First-principles data

NdFe4P12 (Im-3) by r²SCAN+rVV10 -> volume 13.8 Å³ per atom [experiment: volume = 14.00 Å³/atom (diffraction)]
tetragonal Pb₂ZrTiO₆ (I4mm, #107) by HSE -> computed band gap 3.40 eV
Ag2BeSiTe4 (I-4) by HSE -> computed least direct gap 1.86 eV, computed band gap with spin-orbit coupling 1.50 eV
tetragonal Mn₃FeCo₄ (100) surface (P4/mmm, #123) by r²SCAN -> surface energy 2.41 J/m²